We ran DFT (PBEsol) on BBi5Ga3In (R3m, No. 160) and found that its mean atomic volume is 30.6 Å³/atom. We ran r2SCAN+D4 on C5H4O3 (P21/c, No. 14) and found that its mean atomic volume is 9.6 Å³/atom. Experiment gives it a volume of 9.97 Å³/atom (120 K, diffraction). We ran DFT (r2SCAN) on Pb3Pt2 (P-3m1, No. 164) and found that its mean atomic volume is 24.5 Å³/atom. When CaSe2Y (R-3m, No. 166) ((0001)-plane biaxial strain: +1.5%) is calculated with DFT (LDA), the mean atomic volume is 23.5 Å³/atom. We ran DFT (PBEsol) on MoPd9Ta2 (P4/mmm, No. 123) and found that its mean atomic volume is 15.0 Å³/atom. We ran DFT (r2SCAN) on gamma-Cu9In4 (at a pressure of 5 GPa) and found that its mean atomic volume is 13.9 Å³/atom. We ran DFT (r2SCAN) on α-BMo (at a pressure of 4 GPa) and found that its mean atomic volume is 10.2 Å³/atom. As measured, BMo (I41/amd) at ambient pressure has a volume of 10.23 Å³/atom (diffraction). When AlBrS (R3m, No. 160) is calculated with rev-vdW-DF2, the mean atomic volume is 24.6 Å³/atom. We ran DFT (r2SCAN) on Cu2Rb2STe (Amm2, No. 38) (+3% [010] uniaxial strain) and found that its mean atomic volume is 35.0 Å³/atom. We ran DFT (r2SCAN) on Ba3Ga2Ge2 (Immm, No. 71) and found that its mean atomic volume is 31.2 Å³/atom. We ran SevenNet-0+D3(BJ) (machine-learned potential) on C5H10N2S2 (C2/c, No. 15) (remark: doubtful: it relaxed to a cell whose proportions differ from the given one's by over 8%) and found that its mean atomic volume is 8.3 Å³/atom. When C5H10N2S2 (C2/c) is measured, the volume is 9.10 Å³/atom (120 K, diffraction). We ran rev-vdW-DF2 on gray As (R-3m) (-1.2% biaxial strain in the (0001) plane) and found that its mean atomic volume is 21.8 Å³/atom. In experiments on unstrained As (R-3m), the volume is 21.33 Å³/atom (78 K, diffraction). We ran r2SCAN+D3(BJ) on C8H6IN (P-1, No. 2) and found that its mean atomic volume is 12.0 Å³/atom. We ran DFT (PBEsol) on MnPt2Sc (P4/mmm, No. 123) ((001)-plane biaxial strain: -2.4%) and found that its mean atomic volume is 15.0 Å³/atom. We ran rVV10 on AsBiTe3 (R3m, No. 160) and found that its mean atomic volume is 32.7 Å³/atom. When MnPd4Ti3 (P4/mmm, No. 123) ((001)-plane biaxial strain: -2.4%) is calculated with SG4, the mean atomic volume is 14.3 Å³/atom. When C2CrLa (Amm2, No. 38) (at a pressure of 8 GPa) is calculated with DFT (LDA), the mean atomic volume is 13.1 Å³/atom. When ordered InAs0.5P0.5 (P4/mmm, No. 123) is calculated with DFT (PBEsol), the mean atomic volume is 21.4 Å³/atom. We ran BEEF-vdW on I3Sb (P-31m, No. 162) and found that its mean atomic volume is 47.7 Å³/atom. When I3Sb (R-3) is measured, the volume is 42.20 Å³/atom (diffraction). When CdCl2O2Sn2 (C2/m, No. 12) is calculated with r2SCAN+rVV10, the mean atomic volume is 21.1 Å³/atom. When BrH3Pb (Cmc21, No. 36) is calculated with MACE-MPA-0+D3(BJ) (machine-learned potential) (remark: doubtful: it relaxed to a cell whose proportions differ from the given one's by over 8%), the mean atomic volume is 21.6 Å³/atom. When Ag4Al6IrNi (P4mm, No. 99) is calculated with SevenNet-l3i5 (machine-learned potential), the mean atomic volume is 15.5 Å³/atom. We ran SevenNet-0 (machine-learned potential) on C5Si2Ta2Ti (P3m1, No. 156) (at a pressure of 15 GPa) and found that its mean atomic volume is 11.6 Å³/atom. When Ba2Cu2La2S3Se3 (Pm, No. 6) ((001)-plane biaxial strain: +4.5%) is calculated with DFT (r2SCAN), the mean atomic volume is 29.6 Å³/atom. When HfN4Ta3 (C2/m, No. 12) is calculated with DFT (PBEsol), the mean atomic volume is 10.9 Å³/atom. When Ca2O4Sn (Pbam, No. 55) is calculated with hybrid DFT (HSE06), the mean atomic volume is 13.1 Å³/atom. Experiment gives Ca2O4Sn (Pbam) a volume of 13.02 Å³/atom (diffraction). When CKNS (Pbcm, No. 57) (+1% [100] uniaxial strain) is calculated with DFT (LDA), the mean atomic volume is 18.6 Å³/atom. As measured, unstrained CKNS (Pbcm) has a volume of 20.93 Å³/atom (diffraction). We ran DFT (r2SCAN) on AgF6Hf (R-3, No. 148) and found that its mean atomic volume is 15.1 Å³/atom. We ran PET-OMAD-S (machine-learned potential) on Nb3O10V (P1, No. 1) and found that its mean atomic volume is 11.6 Å³/atom. When Au3CuNi2Sn6 (P-31m, No. 162) (P-31m-type order, 67% pairs of dissimilar atoms) is calculated with DFT (PBEsol), the mean atomic volume is 19.5 Å³/atom. We ran DFT (PBEsol) on Mo3O16WZr2 (P1, No. 1) ((001)-plane biaxial strain: +0.5%) and found that its mean atomic volume is 13.0 Å³/atom. When Mo2S3 (P21/m) is calculated with GFN1-xTB (tight binding) (remark: doubtful: it relaxed to a cell whose proportions differ from the given one's by over 8%), the mean atomic volume is 18.7 Å³/atom. In experiments on Mo2S3 (P21/m), the volume is 16.48 Å³/atom (diffraction).